Within SevenNet-l3i5 (machine-learned potential), CuGaSn (F-43m) is found to have a V/N of 19.9 Å^3/atom.
Within optB88-vdW, WSTe (R3m) is found to have a V/N of 22.0 Å^3/atom.
TePI (P3m1) was studied in vdW-DF3-opt1, where its V/N equals 29.1 Å^3/atom.
CsNaCdS₂ (P3m1) was studied in DFT-PBEsol, where its V/N equals 27.7 Å^3/atom.
Within DFT-PBEsol, CuAu-ordered InCuTe₂ is found to have a V/N of 29.6 Å^3/atom. In experiments on InCuTe2 (I-42d), the volume is 29.33 Å³/atom (diffraction).
Mg2C3 (C2/m) (+1.2% uniaxial strain along [001]) was studied in DFT-PBEsol, where its V/N equals 10.8 Å^3/atom.
rock-salt BaO (Fm-3m) was studied in hybrid DFT (HSE06), where its V/N equals 21.1 Å^3/atom.
Within r2SCAN+D3(BJ), NbW (Pm-3m) is found to have a V/N of 16.6 Å^3/atom.
Within PET-OMat-S (machine-learned potential), Fe₅Pt (Cmmm) is found to have a V/N of 12.6 Å^3/atom.
CrWN₂ (Pmm2) was studied in DFT-PBEsol, where its V/N equals 9.0 Å^3/atom.
BaCa₄Cd (P4/mmm) (-3% biaxial strain in the (001) plane) was studied in hybrid DFT (HSE06), where its V/N equals 41.9 Å^3/atom.
Within DFT (LDA), TiPtSi (Pnma) is found to have a V/N of 14.3 Å^3/atom.
RbIrS2 (P-3m1) was studied in MS1, where its V/N equals 21.5 Å^3/atom.
ScBiSb₂Te₆ (R3m) was studied in rVV10, where its V/N equals 33.8 Å^3/atom.
Within hybrid DFT (HSE06), CaPtN (P4₂/mmc) (+4.5% biaxial strain in the (110) plane) is found to have a V/N of 17.7 Å^3/atom.
LiO (P-6m2) was studied in DFT (r2SCAN), where its V/N equals 8.1 Å^3/atom. In the lab, LiO (P63/mmc) shows a volume of 8.47 Å³/atom (diffraction).
SrCaN₂H (P-1) was studied in BEEF-vdW, where its V/N equals 16.9 Å^3/atom.
Within MS1, Ti2MoNi (P4/mmm) is found to have a V/N of 14.6 Å^3/atom.
HfTaRh₂ (P-1) was studied in DFT (r2SCAN), where its V/N equals 16.8 Å^3/atom.
Al₂CO (P-4m2) was studied in MACE-MPA-0 (machine-learned potential), where its V/N equals 11.3 Å^3/atom.
AgCuAl₂ (I-4m2) was studied in PET-OMat-S (machine-learned potential), where its V/N equals 15.2 Å^3/atom.
KHg₂GaSe₄ (I-4) was studied in DFT (r2SCAN), where its V/N equals 30.5 Å^3/atom.
LiTaIrAl (F-43m) was studied in vdW-DF3-opt1, where its V/N equals 14.4 Å^3/atom.
TiRuAl₂ (F-43m) was studied in DFT (r2SCAN), where its V/N equals 14.3 Å^3/atom.
Within vdW-DF3-opt1, MgTe (Fm-3m) (+3% biaxial strain in the (111) plane) is found to have a V/N of 27.1 Å^3/atom. Measurements on unstrained MgTe (P63mc) find a volume of 33.00 Å³/atom (diffraction).
Nb₅Hf (C2/m) was studied in hybrid DFT (HSE06), where its V/N equals 18.6 Å^3/atom.
Mg₂CaBN₃ (P6₃/mmc) was studied in DFT (r2SCAN), where its V/N equals 14.3 Å^3/atom.
Within DFT-PBEsol, Na₅BrI₄ (I4/mmm) is found to have a V/N of 31.6 Å^3/atom.
Within DFT (r2SCAN), MgZrTiO₅ (Cmc2₁) is found to have a V/N of 12.4 Å^3/atom.
Within GAM, Sr₂RuGa (R3m) is found to have a V/N of 32.9 Å^3/atom.
NbRuCuAl (F-43m) was studied in PET-OMAD-S (machine-learned potential), where its V/N equals 14.2 Å^3/atom.
Within DFT-PBEsol, tetragonal zircon BiVO₄ (I4₁/amd) (+0.8% biaxial strain in the (001) plane) is found to have a V/N of 14.4 Å^3/atom. Experiment gives unstrained BiVO4 (I41/amd) a volume of 14.63 Å³/atom (diffraction).